Simulation summary

Cr3 Ga2 Mo3 [R32]; PBE (remark: doubtful: it includes the strain energy of another functional's geometry); energy of formation -0.05 eV/atom
monoclinic NiWO4, (001)-plane biaxial strain: +1.5%; PET-OMat-S (machine-learned potential); volume 11.4 Å³/atom; vs expt.: unstrained NiWO4 (P2/c): volume 10.65 Å³/atom (diffraction)
NbTi5C2N2 [C2]; PBEsol; density of states within about 0.2 eV of the Fermi level 0.601 states/eV per atom
Ge8SSe5Te2 [Pm]; rev-vdW-DF2; lattice constant a 4.463 Å; lattice constant b 3.943 Å; lattice constant c 22.18 Å; density 5.375 g/cm³; mean distance to the nearest neighbour 2.585 Å; β of the conventional cell 90.01 °
Ba1 C1 O3 [R32]; SevenNet-l3i5 (machine-learned potential); energy of formation -2.25 eV/atom; vs expt.: Ba1 C1 O3 (Pnma): formation enthalpy -1218.8 kJ/mol (298 K)
NaMoO2 [R-3m], -1.2% biaxial strain in the (0001) plane; PBEsol; lattice constant a 2.792 Å; lattice constant c 17.86 Å; density 6.233 g/cm³; mean distance to the nearest neighbour 2.155 Å; shortest distance from O to its first shell of neighbours 2.114 Å; longest distance from O to its first shell of neighbours 2.278 Å; vs expt.: unstrained NaMoO2 (α-NaFeO2 type, R-3m): a = 2.92, c = 17.12 Å
AlLuTa2O8 [P2]; MACE-MPA-0 (machine-learned potential); energy of formation -3.25 eV/atom
SiC [P3m1]; HSE06; calculated band gap 2.70 eV; vs expt.: SiC (phase not stated): band gap 3.3 eV
Mo2SSe3 [P3m1]; PBEsol; calculated smallest direct gap 0.960 eV
Li4NbO4 [I4/m], at 12 GPa; PBEsol; change in volume -11.13 %
H4 Pt1 Rb2 [I4/mmm], lattice fixed to that of K2PtH4; HSE06; calculated band gap 3.78 eV
C6 Nb3 Ta2 V1 [C2/m], (100)-plane biaxial strain: +0.75%; r2SCAN; longest distance from V to its first shell of neighbours 2.197 Å; strain normal to the (100) plane -0.287 %
Ga8 S3 Se3 Te2 [Cm]; rev-vdW-DF2; mean electron mass 0.14 m_e
Al1 Cu1 Pt1 [P3m1]; r2SCAN; density of states within about 0.2 eV of the Fermi level 0.424 states/eV per atom; mean Fermi velocity 7.301 10⁵ m/s
Cd1 Ni1 Pt2 [C2/m], (010)-plane biaxial strain: -0.5%; MACE-MPA-0 (machine-learned potential); volume 15.4 Å³/atom
Co2 Mn1 Pd1 [P4mm], +2% uniaxial deformation along [110]; PBE; density of states within about 0.2 eV of the Fermi level 0.731 states/eV per atom; mean Fermi velocity 2.948 10⁵ m/s; spin polarisation near the Fermi level -51.24 %; largest spin moment on one atom 3.441 μB